DFT (r2SCAN) predicts that Sc₂PtSi (P2₁/m, #11) has a plasma energy of 2.13 eV, an rms electron group velocity at EF of 4.40 ×10⁵ m/s, a product of electrical resistivity ρ and carrier mean free path λ of 52.8 ×10⁻¹⁶ Ω m², a minimum plasma energy ħω_p of 0.82 eV, a largest principal plasma frequency of 3.27 eV and a ρ × λ (best axis) of 25.3 ×10⁻¹⁶ Ω m². DFT (r2SCAN) predicts that TiGa2Al (I4/mmm) has an average volume of titanium atoms by Bader partitioning of 11.6 Å³, an average volume of gallium atoms by Bader partitioning of 17.8 Å³ and an average volume of aluminum atoms by Bader partitioning of 14.1 Å³. DFT (r2SCAN) predicts that cobalt cyanamide (P6₃/mmc, #194) has an electron DOS effective mass of 4.7 mₑ, a Nc at 300 K of 2.5e+20 cm^-3, an energy difference from the first conduction band to the next with the same spin of 1.19 eV, an effective mass of a hole (m*h) of 2.0 mₑ, a DOS effective mass m*_DOS (holes) of 10 mₑ and an effective valence band density of states (300 K) of 8.2e+20 cm^-3. DFT (r2SCAN) gives LiLa₂CuO₂S₂ (P4̄m2, #115) a cell volume per atom of 17.1 Å^3/atom. When BiO2 (C2/c) is measured, the optical gap is 2.0 eV (at an unstated temperature). hybrid DFT (HSE06) gives dibismuth tetroxide (C2/c, #15) a computed bandgap of 2.35 eV. r2SCAN+rVV10 shifted to the HSE06 gap gives C₆H₈Mn₃O₁₀P₂ (P2₁/c, #14) a n(0) of 1.58, an ion-clamped dielectric constant of 2.50, a refractive index at 589 nm of 1.60, a birefringence in the long-wavelength limit of 0.079, a 589 nm birefringence of 0.083 and an Abbe value of 59. DFT (r2SCAN) predicts that SrRh₂SnBi (P4/nmm, #129) has an electronic DOS at the Fermi energy of 0.67 per eV per atom. DFT (r2SCAN) gives La₆Ru₂Au (C2/m, #12) a DOS at the Fermi level (SOC included) of 0.90 per eV per atom.